When lanthanum samarium thorium nitride (LaSm₂Th₄N₇) in #194 is calculated with DFT-r2SCAN, the least plasma energy over polarisations is 3.26 eV, the ratio of the second-greatest to the greatest of the three principal plasma energies is 1, the share of sunlight that a flat surface absorbs is 49 %, the transmittance of daylight through a film 10 nm thick is 83 %, the plasmonic quality −ε1/ε2 at 633 nm is 0.76 and the reflectance at 633 nm is 42 %.
We ran DFT-r2SCAN on the (11-20) surface of CuIn3S4 in R3m and found that its surface energy is 0.42 J/m².
We ran DFT-r2SCAN on L12 FeNi₃ in #221 and found that its net moment is 1.33 μB per atom. Measurements on it find a saturation moment per atom of 1.2 μB (Cu3Au type, 0 K, ordered state).
We ran DFT-PBEsol on intermetallic LuPd₂Ag₂ in #65 and found that its bulk modulus is 133 GPa.
We ran DFT-r2SCAN on cerium titanium nitride (CeTiN₂) in #166 and found that its energy of formation is -1.72 eV per atom.
When calcium aluminum oxide (CaAl₂O₄) in #11 is calculated with DFT-r2SCAN, the shear modulus is 100 GPa and the Young's modulus is 251 GPa.
When C2 Ca1 Cd1 N4 in #166 (temperature: 300) is calculated with PET-OMAD, anharmonic (SCPH), static frequency at 300 K, on a structure that the potential relaxed and DFT didn't, the static frequency of the lowest optical mode at Γ at 300 K by SCPH in a learned potential is 41 cm⁻¹.
We ran MS2 on MgMn4Be10As10 in C2/m and found that its energy of formation is -0.20 eV per atom.
When intermetallic InPb in #194 is calculated with DFT-r2SCAN, the net moment is 0.00 μB per atom.
We ran DFT-r2SCAN on a (311) slab of rubidium bismuth niobium oxide (Rb₂BiNbO₆) in #225 and found that its surface energy is 0.59 J/m².
When Ca1 Dy2 N6 Ta2 W1 in #20 is calculated with DFT-r2SCAN (remark: with spin-orbit coupling), the energy above competing phases is 41 meV/atom.
When O8 Si1 Te2 in #3 is calculated with Boltzmann equation in the hybrid HSE06, the share of the lattice thermal conductivity that is tunnelling between modes at 300 K by the Boltzmann equation in HSE06 is 4.59 %, the ratio of the best direction's lattice thermal conductivity to the worst's at 300 K by the Boltzmann equation in HSE06 is 3.62, the lattice thermal conductivity in HSE06 at 300 K in the worst direction is 4.60 W/(m K), the mean width of the phonons, as a share of their frequency, at 300 K by the Boltzmann equation in HSE06 is 0.82 % and the mean lattice thermal conductivity at 300 K by the Boltzmann equation in HSE06 is 12.56 W/(m K).
When C6 Ca3 Mg2 P4 Y1 in #156 is calculated with DFT-r2SCAN, the energy of formation is -0.81 eV per atom.
We ran DFT-r2SCAN on Al4 As7 Ga2 Li1 Sn1 in #156 and found that its density is 4.31 g/cm³, its energy above competing phases is 12 meV/atom and its cohesive energy is 3.53 eV/atom.
When Si1 Ta1 Te1 in #129 is calculated with r²SCAN+D4, the net moment is 0.00 μB per atom.
We ran DFT-HSE06 on Sb2TeSe2 in Pnma (carriers: electrons) and found that its least vertical distance from the electrons' band to the next, near its edge, in HSE06, up to 5 eV is 0.00 eV and its limited density-of-states mass of the electrons in HSE06 is 0.68 mₑ.
When zirconium molybdenum carbide (ZrMoC₂) in #160 is calculated with DFT-HSE06, the theoretical band gap is 0.00 eV.
When strontium manganese oxide (SrMn₂O₃) in #71 (element: O) is calculated with harmonic phonons (r²SCAN+U, with PBEsol+U's Born charges), the lowest optical phonon at Γ (negative if imaginary) by r2SCAN+U is 94 cm⁻¹, the highest phonon at Γ without the LO shift by r2SCAN+U is 556 cm⁻¹, the lowest phonon among the waves that double the cell (negative if imaginary) by r2SCAN+U is 60 cm⁻¹, the most imaginary phonon (negative, or 0 if there is none) by r2SCAN+U is 0 cm⁻¹, the top of the phonon spectrum by r2SCAN+U is 620 cm⁻¹ and the mean phonon frequency by r2SCAN+U is 262 cm⁻¹.
When yttrium bismuth telluride (Y₂BiTe₄) in #74 is calculated with r²SCAN+rVV10, for the best-conducting or the mean polarisation, the energy of the lowest plasmon for the best-conducting or the mean polarisation is 1.63 eV.
We ran DFT-r2SCAN on the (0001) surface of CeSbNTe2 in R-3m and found that its ionization potential is 4.87 eV.
When a (011̄2) slab of Ge3 O12 W2 in #167 is calculated with DFT-r2SCAN, the surface energy is 0.91 J/m².
We ran DFT-r2SCAN on TmZr6N8 in Fm-3m and found that its energy of formation is -1.83 eV per atom.
When F8 S1 Si1 in #11 is calculated with DFT-HSE06, the theoretical band gap is 7.61 eV.
We ran Boltzmann equation in r²SCAN on Sb1 Sc1 Te3 in #70 (temperature: 300) and found that its mean lattice thermal conductivity at 300 K by the Boltzmann equation in r2SCAN is 1.36 W/(m K), its lattice thermal conductivity in its worst direction at 300 K by the Boltzmann equation in r2SCAN is 1.08 W/(m K), its ratio of the best direction's lattice thermal conductivity to the worst's at 300 K by the Boltzmann equation in r2SCAN is 1.41, its mean width of the phonons, as a share of their frequency, at 300 K by the Boltzmann equation in r2SCAN is 2.80 % and its share of the lattice thermal conductivity that is tunnelling between modes at 300 K by the Boltzmann equation in r2SCAN is 13.02 %.
When platinum tin oxide (Pt₃SnO₈) in #14 (temperature: 900, bands: hse06, carriers: electrons, doping: 19) is calculated with phonons at Γ and the response to a field (r²SCAN), the static permittivity, as AMSET was given it is 12.9 and the polar phonon's effective energy is 48 meV.
When Hg2Tl3 in I-43d is calculated with DFT-r2SCAN, the ratio of the second-greatest to the greatest of the three principal plasma energies is 1, the share of sunlight that a flat surface absorbs is 26 %, the transmittance of daylight through a film 10 nm thick is 32 %, the plasmonic quality −ε1/ε2 at 633 nm is 1.14, the reflectance at 633 nm is 74 % and the contrast of the reflectance between polarisations at 633 nm is 0 points.
We ran DFT-HSE06 on As1 Cd1 Sb3 Zn1 in #14 and found that its theoretical band gap is 0.91 eV.
When neodymium tantalum oxide (NdTaO₄) in #36 is calculated with r²SCANh, the electronic permittivity is 4.40, the lowest optical vibration at Γ is 63 cm⁻¹ and the highest vibration at Γ, with the longitudinal shift is 868 cm⁻¹. As measured, NdTaO4 (M-type fergusonite, I2/a, C2/c) has an electronic permittivity of 4.57 (ceramic, 300 K, infrared reflectivity fit).
We ran DFT-PBEsol on LaThSe2 in P4/mmm and found that its energy of formation is -1.80 eV per atom.
When the (102) surface of HgGaAlGeAs4 in P-421m is calculated with DFT-r2SCAN, the surface energy is 0.63 J/m².
When the (110) surface of chalcopyrite ZnSiP2 in I-42d is calculated with DFT-r2SCAN, the surface energy is 0.97 J/m².
When Ag1 Sb1 Se1 in #62 is calculated with DFT-HSE06, the theoretical least direct gap is 0.63 eV.